Hf5SiN8 (F-43m)
functional: PBE
lowest optical-branch frequency at the BZ center (negative for an imaginary mode): 42.49 cm^-1
extraordinary minus ordinary refractive index: 0.000

ordered Ge<sub>0.25</sub>Si<sub>0.75</sub>O<sub>2</sub> (C2, no. 5), uniaxial [010] strain of +2.4%
functional: AM05
E<sub>strained</sub> − E<sub>unstrained</sub>: 1.219 meV atom⁻¹
uniaxial stress (+ tensile, − compressive): 1.207 GPa

FePTe3, sheet
functional: LDA
electron affinity: 4.88 eV

ordered Ba<sub>0.5</sub>Sr<sub>0.5</sub>ZrO<sub>3</sub> (Amm2, no. 38), [010]–[001] shear strain: +1.5%
functional: PBEsol
remark: doubtful
hole effective mass (harmonic mean over directions): 1.432 mₑ

NaLaSn2O6 (I-42m), -1% biaxial strain in the (110) plane
functional: PBE+D3
theoretical bandgap: 1.95 eV

Sc3InAlN5 (I4mm), +3% biaxial strain in the (110) plane
functional: PBEsol
remark: doubtful: the gap is so narrow that the bands may be inverted
effective mass of electrons: 0.24 mₑ

Mg3Ag13 (P4mm), -3% biaxial strain in the (001) plane
functional: PET-OMAD-S (machine-learned potential)
E<sub>strained</sub> − E<sub>unstrained</sub>: 11.19 meV atom⁻¹
direction-averaged in-plane stress σ<sub>ip</sub> (positive for tension): -3.362 GPa

LiScO2 (P41212)
functional: PBEsol
hole effective mass (harmonic mean over directions): 4.787 mₑ
Hill shear modulus: 19.72 GPa
E<sub>Hill</sub>: 54.09 GPa
C<sub>11</sub>: 74.78 GPa
C<sub>12</sub>: 67.53 GPa

ordered Sn<sub>0.2</sub>Si<sub>0.8</sub>C (P3m1, no. 156), (0001) in-plane biaxial strain of -0.8%
functional: GLLB-SC
theoretical bandgap: 1.35 eV

ordered VTa<sub>0.5</sub>Nb<sub>0.5</sub>O<sub>4</sub> (C2/m, no. 12), (100) in-plane biaxial strain of +1.5%
functional: LDA
cell volume per atom: 10.7 Å³/atom

AgAuCu<sub>2</sub>Sn<sub>4</sub> (P3m1, no. 156)
functional: LDA
remark: doubtful: it includes the strain energy of another functional's geometry
ΔH<sub>f</sub>: -0.06 eV/atom

cubic Nb<sub>3</sub>Sn
functional: PBE
ρ: 8.778 g/cm^3
mean nearest-neighbour (NN) spacing: 2.737 Å
a: 5.318 Å
⟨d⟩ from the Sn site to its 12 NNs: 2.973 Å
measured: density 8.92 g/cm³, a = 5.293 Å (cubic A15, 300 K, X-ray powder diffraction)

NaCuSe (P4/nmm, no. 129), uniaxial [110] strain of +2.4%
functional: PBEsol
E<sub>strained</sub> − E<sub>unstrained</sub>: 1.183 meV atom⁻¹

Ta<sub>2</sub>RuN<sub>3</sub> (P-6, no. 174)
functional: PBEsol
cell volume per atom: 11.1 Å³/atom

4H hexagonal Ag, P63/mmc starting geometry
functional: SCC-DFTB (tight binding)
compression modulus: 106 GPa
measured: Ag (Fm-3m): bulk modulus 104 GPa (300 K)

orthorhombic BaF<sub>2</sub> (Pnma, no. 62)
functional: PBE
cell volume per atom: 18.6 Å³/atom
measured: BaF2 (Fm-3m): volume 19.86 Å³/atom (diffraction)

ordered Sc<sub>0.75</sub>Al<sub>0.25</sub>N (R-3m, no. 166)
functional: SevenNet-l3i5 (machine-learned potential)
ΔH<sub>f</sub>: -1.72 eV/atom

Zr<sub>2</sub>CSn MAX phase (P6<sub>3</sub>/mmc, no. 194), +1.5% (0001) biaxial strain, out-of-plane dimension fixed
functional: revTPSS
mean density of states in a window of roughly ±0.2 eV centred on E<sub>F</sub>: 0.393 states/eV per atom

Pb<sub>2</sub>MnSb<sub>6</sub>O<sub>18</sub> (R3m, no. 160)
functional: PBE+U
cell volume per atom: 13.2 Å³/atom

NiSb (P6<sub>3</sub>/mmc, no. 194), initial structure: wurtzite
functional: PBE
cell volume per atom: 21.3 Å³/atom

omega-phase Ti
functional: PBEsol
⟨v<sub>F</sub>⟩: 2.353 10⁵ m/s

GaAl3B2As6 (Cm), -1.5% biaxial strain in the (001) plane
functional: HSEsol
theoretical direct band gap: 1.025 eV

ThBi2 (P4/nmm)
functional: PET-OMat-S (machine-learned potential)
C<sub>44</sub>: 17.87 GPa
Poisson's ratio (Voigt–Reuss–Hill average): 0.328
longitudinal sound speed in the polycrystalline material: 2.925 km s⁻¹
transverse sound velocity v<sub>t</sub> of the polycrystalline aggregate: 1.481 km s⁻¹
Debye temperature from elastic constants: 154.8 K

ordered Mg<sub>0.125</sub>Zn<sub>0.875</sub>Te (Pm, no. 6)
functional: SCAN
remark: doubtful: it includes the strain energy of another functional's geometry
ΔH<sub>f</sub>: -0.52 eV/atom